{"compound": "orthorhombic CHf2Si", "space_group": "Pmc2_1, no. 26", "method": "PBEsol", "energy of formation [eV per atom]": -0.45}
{"compound": "RhCoAl2", "space_group": "P4/mmm", "system": "Ni substituting for Co, 12.5% Ni", "method": "PBE", "lattice constant a [Å]": 2.947, "lattice constant c [Å]": 5.818, "mean distance from the doped site to its 8 nearest neighbours [Å]": 2.514, "change in volume per atom [%]": 0.288}
{"compound": "C54 Si2Ti", "space_group": "Fddd, no. 70", "system": "(010) facet, 10.2 Å thick film", "method": "SCAN", "calculated band gap [eV]": 0.00, "expt.": "bulk Si2Ti (face-centred orthorhombic, Fddd): band gap 0 eV (a metal, no gap)"}
{"compound": "LiInS2", "space_group": "R3m", "system": "(11-20) surface, 5.6 Å film", "method": "HSE06@PBE", "calculated band gap [eV]": 3.20, "expt.": "bulk LiInS2 (orthorhombic, Pna21): band gap 3.57 eV"}
{"compound": "rhombohedral PbSe3Ti", "space_group": "R3m, no. 160", "system": "niobium-for-titanium substitution (Nb(Ti)), 25% Nb substitution", "method": "PBEsol", "density of states within about 0.4 eV of the Fermi level [states/eV per atom]": 0.487}
{"compound": "orthorhombic Ge3Si2Sn", "space_group": "Pmn2_1, no. 31", "method": "SevenNet-l3i5 (machine-learned potential)", "energy of formation [eV per atom]": 0.05}
{"compound": "Pb2TeSe", "space_group": "P4/mmm", "method": "LDA", "calculated band gap [eV]": 0.00, "expt.": "PbSe0.5Te0.5 (alloy, Fm-3m): band gap 0.3 eV (300 K, optical gap)"}
{"compound": "tetragonal SiZr2", "space_group": "I4/mcm, no. 140", "system": "(101) facet, 10.3 Å thick film", "method": "PBEsol", "work function [eV]": 3.39}
{"compound": "rhombohedral GaInO3", "space_group": "R-3, no. 148", "method": "PBEsol", "volume [Å³ per atom]": 11.2, "expt.": "GaInO3 (P63/mmc): volume 11.42 Å³/atom (diffraction)"}
{"compound": "monoclinic GeN4Si2", "space_group": "P2_1/m, no. 11", "system": "neutral silicon vacancy defect (v(Si)) (site 2 of 2), supercell of 28 atoms", "method": "r²SCAN", "remark": "doubtful", "largest spin moment on one atom [μB]": 0.661}
{"compound": "beta-O2Sb", "space_group": "C2/c, no. 15", "method": "rSCAN", "calculated smallest direct gap [eV]": 2.740, "expt.": "O2Sb (Pna21): band gap 3.26 eV (powder, UV-vis absorption at room temperature)"}
{"compound": "orthorhombic AlGaInSb3", "space_group": "Imm2, no. 44", "system": "(100) facet, 6.7 Å thick film", "method": "PBEsol", "mean distance to the nearest neighbour [Å]": 2.693, "distance between the film's outermost nuclei [Å]": 5.109, "shortest distance between two atoms [Å]": 2.648}
{"compound": "rhombohedral Pb2STe", "space_group": "R-3m, no. 166", "method": "r²SCAN", "calculated smallest direct gap [eV]": 0.779}
{"compound": "trigonal AlN2Sc", "space_group": "P3m1, no. 156", "system": "sulfur-for-nitrogen substitution (S(N)) (site 3 of 6), 1 out of 18", "method": "PBE", "lattice constant a [Å]": 3.334, "lattice constant c [Å]": 16.13, "mean distance from the doped site to its 4 nearest neighbours [Å]": 2.412, "change in volume per atom [%]": 2.954}
{"compound": "scheelite-type CaO4Se", "method": "HSE06@PBE", "calculated smallest direct gap [eV]": 5.543}
{"compound": "trigonal CGeSi2", "space_group": "P3m1, no. 156", "system": "bismuth-for-germanium substitution (Bi(Ge)), 1 out of 9", "method": "LDA", "density of states within about 0.4 eV of the Fermi level [states/eV per atom]": 0.244}
{"compound": "rhombohedral AlBN2", "space_group": "R3m, no. 160", "system": "(11-20) facet, 7.2 Å thick film", "method": "PBE", "mean distance to the nearest neighbour [Å]": 1.632, "distance between the film's outermost nuclei [Å]": 6.328, "shortest distance between two atoms [Å]": 1.442}
{"compound": "hcp Ir", "space_group": "P6_3/mmc, no. 194", "system": "(10-10) facet, 9.5 Å thick film", "method": "WC", "remark": "doubtful: it includes the strain energy of another functional's geometry", "surface energy [J/m²]": 2.57}
{"compound": "monoclinic Hf3Se7TeZr", "space_group": "Cm, no. 8", "method": "PBE+D3(BJ)", "volume [Å³ per atom]": 24.9}
{"compound": "4H-S2Sn", "system": "sheet, 4L", "method": "PBE+D3(BJ)", "remark": "doubtful", "electron affinity [eV]": 5.33, "expt.": "S2Sn (P-3m1): electron affinity 4.16 eV (single crystal, 300 K, slight surface contamination, possible band bending, XPS and IPES)"}
{"compound": "A-type Lu2O3", "system": "(0001) facet, 5.8 Å thick film", "method": "PBE", "ionization potential [eV]": 6.62}
{"compound": "monoclinic Mo3Se4Te4W", "space_group": "Pm, no. 6", "system": "neutral tellurium vacancy defect (v(Te)) (site 3 of 4), 24-atom cell, chemical potentials of the pure elements", "method": "optB88-vdW", "remark": "doubtful: it includes the strain energy of another functional's geometry", "defect formation energy [eV]": 2.00}
{"compound": "trigonal Ge2Pd6Si", "space_group": "P3, no. 143", "method": "PBE", "volume [Å³ per atom]": 15.2}
{"compound": "Al5GaSe3S3", "system": "sheet", "method": "r²SCAN", "remark": "doubtful", "hole mass (harmonic mean over directions) [m_e]": 2.936}